Simulation summary

intermetallic Ag3Cu (Pmmn, No. 59) | MACE-MPA-0 (machine-learned potential) (remark: without LO-TO splitting) | top optical phonon 163 cm-1
Mg3Cd2HgSe6 (magnesium cadmium mercury selenide) (P3m1, No. 156), pressure: 4 GPa | DFT (LDA) | calculated band gap 0.91 eV
intermetallic Fe4PtNi (P6/mmm, No. 191), +2% equibiaxial strain in (0001) | PET-OMat-S (machine-learned potential) | energy relative to the unstrained cell 11.73 meV/atom | mean in-plane stress, positive in tension 3.021 GPa
ZnCuSn2O6 (zinc copper tin oxide) (R3, No. 146) | DFT (PBEsol) | volume 11.4 Å³/atom
InAl5P2As4 (P3m1, No. 156), pressure: 2 GPa | DFT (r2SCAN) | hole mass (harmonic mean over directions) 0.317 m_e
LuAgMo2O8 (lutetium silver molybdenum oxide) (P-3m1, No. 164) | DFT (PBEsol) | energy of formation -2.10 eV/atom
Na4HgP2 (sodium mercury phosphide) (R-3m, No. 166), -1.5% [0001] uniaxial strain | DFT (PBEsol) | mean transverse strain 0.290 %
intermetallic Ag7Pb (Fm-3m, No. 225) | DFT (LDA) | volume 17.2 Å³/atom
Fe3CoMn2 (C2/m), -0.8% biaxial strain in the (001) plane | DFT (PBEsol) (remark: doubtful) | longest distance from Fe to its first shell of neighbours 2.470 Å | strain normal to the (001) plane 0.577 %
low-temperature monoclinic BaBiO3 (P21/c), +2% biaxial strain in the (001) plane | DFT (r2SCAN) | calculated smallest direct gap 1.114 eV
intermetallic MgCoPb (P4/nmm, No. 129) | PET-OMat-S (machine-learned potential) | lowest optical phonon at the zone centre (negative if imaginary) 66.12 cm⁻¹
VPt4S6Se4 (P3m1, No. 156) | OFR2 | net moment 0.08 μB/atom
A15 V3Co, +3% [110] uniaxial strain | HSE03 | volume 12.3 Å³/atom
intermetallic Rh2Zn3Pt3 (C222, No. 21) | PET-OMAD-S (machine-learned potential) | lowest optical phonon at the zone centre (negative if imaginary) 69.67 cm⁻¹
intermetallic W2RuNi (P4/mmm, No. 123) | r2SCAN-L | density of states within about 0.2 eV of the Fermi level 0.558 states/eV per atom | mean Fermi velocity 4.851 10⁵ m/s
intermetallic La3Pd4Cd4 (Immm, No. 71) | optB88-vdW (remark: doubtful: it includes the strain energy of another functional's geometry) | energy of formation -0.68 eV/atom
BeHgSiSe4 (I-4, No. 82) | DFT (PBEsol) | volume 22.9 Å³/atom
Sr2WO4 (strontium tungsten oxide) (I4/mmm, No. 139), +3% equibiaxial strain in (100) | DFT (PBEsol) | density of states within about 0.2 eV of the Fermi level 0.315 states/eV per atom | energy relative to the unstrained cell 15.73 meV/atom | mean in-plane stress, positive in tension 5.924 GPa
PbV2O6 (lead vanadium oxide) (P-31m, No. 162) | DFT (r2SCAN) | calculated band gap 0.36 eV; vs expt.: PbV2O6 (Pnma): band gap 2.6 eV
In2S2Te (R3m), -0.75% uniaxial strain along [0001] | r2SCAN+D3(BJ) | calculated band gap 0.00 eV
PPbF7 (P-1) | DFT (LDA) | energy of formation -2.73 eV/atom
KSnP (potassium tin phosphide) (P63mc, No. 186) | HSE06@PBE | calculated band gap 1.38 eV
intermetallic Ag4InGa (Cmcm, No. 63), biaxially strained by -1.5% in the (100) plane, cell otherwise fixed | PET-OMAD-S (machine-learned potential) | energy relative to the unstrained cell 5.240 meV/atom | mean in-plane stress, positive in tension -3.356 GPa
Sn3Pb3STe5 (Cm, No. 8) | hybrid DFT (HSE06) | volume 32.7 Å³/atom